PET-OMAD-S+D3(BJ) (machine-learned potential) run on MgSiS3 (Cc) finished: volume = 21 Å^3/atom
r²SCAN run on Bi₂Ca (Cmcm, #63) finished: volume = 31 Å^3/atom [measured: volume 30.82 Å³/atom (diffraction)]
RPBE run on In₃Mg₃Si₂ (Pm, #6) finished: volume = 24 Å^3/atom
MACE-MPA-0 (machine-learned potential) run on CoRu₂W (P-6m2, #187) finished: volume = 14 Å^3/atom
PET-OMat-S (machine-learned potential) run on PtCoSi₂ (P4mm, #99) finished: volume = 13 Å^3/atom
GFN1-xTB (tight binding) run on SiGe (Pmma), 4 + 4 superlattice finished: volume = 23 Å^3/atom
PET-OMAD-S (machine-learned potential) run on TaNbPSbS2 (Cm), 1 + 1 superlattice finished: volume = 19 Å^3/atom
GFN1-xTB (tight binding) run on GeSi3 (P3m1) finished: volume = 23 Å^3/atom
PBEsol run on wurtzite aluminum antimonide (P6₃mc, #186) finished: volume = 29 Å^3/atom [measured: AlSb (F-43m): volume 28.86 Å³/atom (diffraction)]
PET-OMat-S (machine-learned potential) run on Li₂Rb₂SeS (P2₁/m, #11), (4,4) superlattice finished: volume = 26 Å^3/atom
r²SCAN run on germanium dioxide (I4₁/amd, #141) finished: volume = 10 Å^3/atom [measured: GeO2 (P42/mnm): volume 9.20 Å³/atom (diffraction)]
r²SCAN run on Ga4SbAs3 (P3m1) finished: volume = 24 Å^3/atom
PBE run on Zr3CN (R-3) finished: volume = 15 Å^3/atom
MACE-MPA-0 (machine-learned potential) run on AlCdC₂Ni₆ (P4/mmm, #123), (1,1) superlattice finished: volume = 11 Å^3/atom
PBE+D3(BJ) run on Na₂Cs₂TeS (P4mm, #99), (1,1) superlattice finished: volume = 34 Å^3/atom
PBEsol run on Tl₂Eu (P6₃/mmc, #194) finished: volume = 29 Å^3/atom [measured: volume 29.14 Å³/atom (diffraction)]
PBE run on tetragonal Ni₂BaAs₂ finished: volume = 20 Å^3/atom
PET-OMat-S (machine-learned potential) run on TaLi₂SbS₆ (R3, #146), (2,2) superlattice finished: volume = 20 Å^3/atom
PBEsol run on Ni₂PdCo (P2/m, #10) finished: volume = 12 Å^3/atom
MACE-MPA-0 (machine-learned potential) run on SbAsFeGaO6 (R3), 2 + 2 superlattice (remark: not the ground state) finished: volume = 14 Å^3/atom
MACE-MPA-0 (machine-learned potential) run on Nb2AsP (Imm2) finished: volume = 17 Å^3/atom
PBEsol run on Al₂SbBi (P-4m2, #115) finished: volume = 31 Å^3/atom
LDA run on Sn₂Cd₂SSe₂Te (Pmm2, #25), (2,2) superlattice finished: volume = 24 Å^3/atom
PET-OMAD-S (machine-learned potential) run on palladium finished: volume = 15 Å^3/atom [measured: volume 14.71 Å³/atom (diffraction)]
PET-OMat-S (machine-learned potential) run on CrTaP₂ (Imm2, #44) finished: volume = 14 Å^3/atom
r²SCAN run on Cu₂RbCsS₄ (Amm2, #38), (1,1) superlattice finished: volume = 34 Å^3/atom
PBEsol run on In₄N₂SbAs (Pmm2, #25), (2,2) superlattice finished: volume = 22 Å^3/atom
MACE-MPA-0 (machine-learned potential) run on Al₄N₂PAs (Pm, #6) finished: volume = 16 Å^3/atom
MACE-MPA-0 (machine-learned potential) run on GeCAs2O (Cc) finished: volume = 18 Å^3/atom
PBE run on cubic perovskite MgAgF3 (Pm-3m) finished: volume = 13 Å^3/atom
r²SCAN run on Mg2SeS (P4/mmm), 1 + 1 superlattice finished: volume = 19 Å^3/atom
PBE run on 4H-silver finished: volume = 18 Å^3/atom [measured: volume 18.04 Å³/atom (diffraction)]